Calculated properties

GGA-PBE predicts that CaMn2As2 (P-3m1, No. 164) has an enthalpy of formation of -0.6 eV/atom.
HSE06 hybrid DFT gives Ag3AsO4 (R3c, No. 161) an enthalpy of formation of -0.7 eV/atom. Experimentally, Ag3AsO4 (P-43n) has a formation enthalpy of -634 kJ/mol (at 298 K).
r2SCAN+rVV10 predicts that Ag2HgBr4 (Cmmm, No. 65) has an enthalpy of formation of -0.5 eV/atom.
GGA-PBE gives SrLaRh (Pnma, No. 62) an enthalpy of formation of -0.4 eV/atom.
r2SCAN+U gives Li4V3O8 (P1) an enthalpy of formation of -2.4 eV/atom.
HSE06 hybrid DFT predicts that Al2V3Mo7O18 (P1) has an enthalpy of formation of -2.2 eV/atom.
GGA-PBE predicts that La2CBr2 (Ibam, No. 72) has an enthalpy of formation of -1.2 eV/atom.
r2SCAN meta-GGA predicts that Tl2SnS3 (C2/m) has an enthalpy of formation of -0.5 eV/atom.